Calculated properties

Al1 Ir1 Mg1 Zr1 in F-43m by vdW-DF-cx -> calculated band gap 1.0 eV
ordered Cd0.8Zn0.2S0.8Se0.2 in Imm2, (010) slab, d_slab = 6.1 Å by hybrid DFT (HSE06) -> calculated band gap 2.4 eV
MnFe3Co in Cm, (010) surface, 7.9 Å film by hybrid DFT (HSE06) -> calculated band gap 0.0 eV
La1 O1 Sn1 in P4/nmm by hybrid DFT (HSE06) -> calculated band gap 0.0 eV
P4 Pd2 Sr1 in I4/mmm, (100) slab, d_slab = 6.9 Å by DFT (r2SCAN) -> calculated band gap 0.0 eV
Ge3 Nb2 Si3 W1 in C2 by DFT (PBEsol) -> calculated band gap 0.0 eV
Al1 Rh2 Sc3 in P4/mmm, (110) slab, d_slab = 6.8 Å by hybrid DFT (HSE06) -> calculated band gap 0.0 eV
Fe2 Mn1 Ni1 in I4/mmm, (100) slab, d_slab = 6.9 Å by hybrid DFT (HSE06) -> calculated band gap 0.0 eV
In5GeSeS3 in Cm by BEEF-vdW -> calculated band gap 0.0 eV
Mo4 Nb1 in Fmmm, (010) slab, d_slab = 4.5 Å by HISS -> calculated band gap 0.0 eV
As1 Cu1 Se2, thin (100)-oriented layer, about 8 Å thick, orientation given in the ordered crystal's axes, with bismuth in place of the outermost arsenic by hybrid DFT (HSE06) -> calculated band gap 0.8 eV
As2 Co1 O6 in P-31m, (11-20) slab, d_slab = 9.6 Å by HISS (remark: not the ground state) -> calculated band gap 4.7 eV
Ge2 Hf1 Ti2 in P4/mbm, (101) slab, d_slab = 12.2 Å by DFT (r2SCAN) -> calculated band gap 0.0 eV
Ge4 Pd1 Pt2 in R-3m, (10-11) slab, d_slab = 10.2 Å by hybrid DFT (HSE06) -> calculated band gap 0.0 eV
Pd1 Sr1 Te3 Zr1 in P21/m by DFT (LDA) -> calculated band gap 0.0 eV
O2 S1 Se1 Te2 in Pm by HSE06+D3 -> calculated band gap 2.3 eV
Br3 K2 Tl1 in Immm, (010) slab, d_slab = 9.8 Å by hybrid DFT (HSE06) -> calculated band gap 4.7 eV
ScAgGe in P-6m2, (11-20) surface, 4.3 Å film by DFT (PBEsol) -> calculated band gap 0.0 eV
Ba1 Ca2 Mg1 O8 Sn2 in P-3 by hybrid DFT (HSE06) -> calculated band gap 4.4 eV
RuIr4 in I4/m by HSE12 -> calculated band gap 0.0 eV
Ac1 Na1 Pb2 S4 in I4/mmm, (100) slab, d_slab = 5.9 Å by hybrid DFT (HSE06) -> calculated band gap 2.7 eV
Ga1 Sc2 Sn3 in I41/amd by DFT (r2SCAN) -> calculated band gap 0.0 eV
ordered GaP0.4Sb0.6 in Imm2 by DFT (LDA) -> calculated band gap 0.0 eV; vs measured: GaP0.4Sb0.6 (alloy, zinc blende, F-43m): band gap 1.04 eV (film, 300 K, spectroscopic ellipsometry)
Rb1 Sc1 Te2 in P63/mmc, (11-20) slab, d_slab = 6.4 Å by hybrid DFT (HSE06) -> calculated band gap 1.7 eV
Co4 Cu1, thin (110)-oriented layer, film thickness ~12 Å, {210}-oriented with respect to the parent cubic axes, Ni in place of the outermost Co by hybrid DFT (HSE06) -> calculated band gap 0.0 eV
Au2 Mg1 Sc1 in Fm-3m, (110) slab, d_slab = 14.0 Å by hybrid DFT (HSE06) -> calculated band gap 0.0 eV
AgZn2GaO4 in I-42m, (100) surface, 4.8 Å film by DFT (PBEsol) -> calculated band gap 1.0 eV
MnFe7 in Cmmm, (100) surface, 5.6 Å film by hybrid DFT (HSE06) -> calculated band gap 0.0 eV
KNa3H4S4 in P1 by DD-r2SCANH -> calculated band gap 6.0 eV
Au1 Rh2 Zr2 in P4/mbm by HISS -> calculated band gap 0.0 eV
Ag1 Cu3 Pd2, thin (101)-oriented layer, film thickness ~8 Å, {310}-oriented with respect to the parent cubic axes, Ni in place of the outermost Cu by DFT (r2SCAN) -> calculated band gap 0.0 eV
AuBi, (110) film, about 10 Å thick by hybrid DFT (HSE06) -> calculated band gap 0.0 eV